Computed values

Crystal; Space group; System; observed; Functional; Remark; Result
C3H12AlN; R3m, #160; -; -; rev-vdW-DF2; -; volume 9.5 Å³/atom
CuV3O8; C2/m, #12; +1% biaxial strain in (010), no Poisson relaxation; -; r²SCAN; -; "spin polarisation near the Fermi level 16.42 %; largest spin moment on one atom 0.780 μB; mean in-plane stress, positive in tension 1.199 GPa"
K2Cd2STeSe; Cm, #8; ε_biax = +0.75% in the (001) plane; -; HSE06; -; calculated band gap 2.19 eV
Mn2Ir4TlAl; P4/mmm, #123; -; -; rVV10; "not the ground state; without LO-TO splitting"; top optical phonon 336 cm-1
LiSb3O4Br2; Amm2, #38; -; -; HSE06; -; calculated band gap 2.55 eV
CaMn2O5; Pmmn, #59; +1% [001] uniaxial strain; -; M06-SX; -; net moment 0.00 μB/atom
CsTaF6; R-3; -; -; HSE06; -; calculated smallest direct gap 8.165 eV
WIr5Pd2; Fmmm; -; -; MACE-MPA-0 (machine-learned potential); without LO-TO splitting; top optical phonon 199 cm-1
Cd3Hg2Se3TeS; Cm, #8; -; -; r²SCAN; doubtful: the gap is so narrow that the bands may be inverted; hole mass (harmonic mean over directions) 0.089 m_e
Sn2NbVO8F2; Cm; -; -; GGA-PBEsol; doubtful; mean electron mass 2.58 m_e
Ba2MnP2O8; C2/m, #12; ε_biax = -0.8% in the (001) plane; -; r²SCAN; -; net moment 0.38 μB/atom
YLuAg4O8; I-4, #82; -; -; SevenNet-l3i5 (machine-learned potential); -; volume 12.8 Å³/atom
ordered Rb0.8K0.2H; R-3m, #166; -; -; SevenNet-0 (machine-learned potential); without LO-TO splitting; top optical phonon 580 cm-1
Au2HgSiSe4; Pmn21, #31; -; -; HSE06; -; "onset of strong absorption (10 per μm) 2.645 eV; reflectance at 589 nm 26.61 %; refractive index at 589 nm 3.126; extinction coefficient at 589 nm 0.116; refractive index at 193 nm 2.033; extinction coefficient at 193 nm 1.871"
C10H9NO2; P21, #4; P = 4 GPa; C10H9NO2 (P21) at ambient pressure: volume 9.85 Å³/atom (294 K, diffraction); BEEF-vdW; -; volume 8.5 Å³/atom
Pd12AuSn3; P4/mmm, #123; -1% [001] uniaxial strain; -; r²SCAN; -; "lattice constant a 4.023 Å; lattice constant c 15.76 Å; density 11.91 g/cm³; mean distance to the nearest neighbour 2.798 Å; shortest distance from Pd to its first shell of neighbours 2.774 Å; longest distance from Pd to its first shell of neighbours 2.846 Å"
Ti3TaMn4; C2/m, #12; -; -; PET-OMat-S (machine-learned potential); -; "shear modulus (Hill average) 65.25 GPa; Young's modulus (Hill average) 174.6 GPa; highest zone-centre vibration of the computed cell 285.3 cm⁻¹; energy relative to the Pmmm order -2.159 meV/atom; Poisson's ratio (Hill average) 0.338; longitudinal speed of sound in a polycrystal 5.651 km/s"
white tin (tin); -; +1.2% [001] uniaxial strain; unstrained Sn (I41/amd): band gap 0 eV (a metal, no gap); r²SCAN; -; calculated band gap 0.00 eV
C10H5Cl2NO2; P-1, #2; P = 3 GPa; -; r2SCAN-L; doubtful; hole mass (harmonic mean over directions) 4.652 m_e
Pd7Li3; C2/m, #12; -; -; GGA-PBEsol; -; volume 13.9 Å³/atom
AgCuIn2S4; I-42m; -; -; PET-MAD-S 1.6 (machine-learned potential); -; "shear modulus (Hill average) 18.03 GPa; Young's modulus (Hill average) 49.41 GPa; elastic constant C11 77.37 GPa; elastic constant C12 60.65 GPa; elastic constant C13 55.21 GPa; elastic constant C33 75.04 GPa"
V8O15; P-1; +0.75% uniaxial strain along [010]; -; HSE06; doubtful; calculated band gap 0.75 eV
Sc3Y2Ga2N7; R3m, #160; -; -; r²SCAN; -; hole mass (harmonic mean over directions) 0.600 m_e
Ba2HfOS3; Immm, #71; ε_biax = -0.5% in the (001) plane; -; evGW0@r2SCAN; -; calculated band gap 3.18 eV